[HSE06+D3(BJ)] germanium(IV) sulfide (space group P63mc): volume = 18.7 A^3/atom [experimental value: GeS2 (I-42d): volume 22.88 Å³/atom (diffraction)]